Calculations on ZrTe (P63mc) with HSE06 yield a formation energy per atom of -0.5 eV/atom.

Calculations on MgSiO3 post-perovskite with vdW-DF yield a formation energy per atom of -2.7 eV/atom. Experimentally, MgSiO3 (enstatite, Pbca) has a formation enthalpy of -1545 kJ/mol (298 K).

With r2SCAN+rVV10, we obtain for Au3Ag4Zn2In3 (#156) (remark: doubtful: it includes the strain energy of another functional's geometry) a formation energy per atom of 0.0 eV/atom.

Calculations on Ag3AsSe3 (R3c) with r2SCAN yield a formation energy per atom of -0.1 eV/atom. When it is measured, the formation enthalpy is -101.8 kJ/mol (powder, 298 K, EMF with solid electrolyte).

Calculations on LaY3Zn3Ga (#166) (R-3m chemical order, 25% hetero-pairs) with PBEsol yield a formation energy per atom of -0.4 eV/atom.

Calculations on Lu2Cu2SrPbTe6 (#38) with MACE-MPA-0 (machine-learned potential) yield a formation energy per atom of -1.0 eV/atom.

Calculations on Cu2GeSn3O6 (Cm) with MACE-MPA-0 (machine-learned potential) yield a formation energy per atom of -1.2 eV/atom.

With r2SCAN, we obtain for FeGa (#221) a formation energy per atom of 0.1 eV/atom.

Calculations on Cd2MgSSe2 (#164) with SCAN+rVV10 yield a formation energy per atom of -0.9 eV/atom.

Calculations on Na2CuBr4 (#65) with BEEF-vdW yield a formation energy per atom of -1.2 eV/atom.

With MS0, we obtain for In2Ga5Bi7 (R3m) (remark: doubtful: it includes the strain energy of another functional's geometry) a formation energy per atom of 0.0 eV/atom.

Calculations on NbTe4 (#124) with PET-OMAD-S+D3(BJ) (machine-learned potential) yield a formation energy per atom of -0.3 eV/atom.

With LDA, we obtain for CaTl2Se2O8 (R-3m) (remark: doubtful: it includes the strain energy of another functional's geometry) a formation energy per atom of -1.4 eV/atom.

With HSE06, we obtain for BaZnInGa2 (#44) a formation energy per atom of -0.4 eV/atom.

With HSE06, we obtain for SiZrTi2O8 (#89) (remark: doubtful: it includes the strain energy of another functional's geometry) a formation energy per atom of -2.8 eV/atom.

Calculations on LuZnGe (#194) with HSE06 (remark: doubtful: it relaxed to a cell whose proportions differ from the given one's by over 8%) yield a formation energy per atom of -0.6 eV/atom.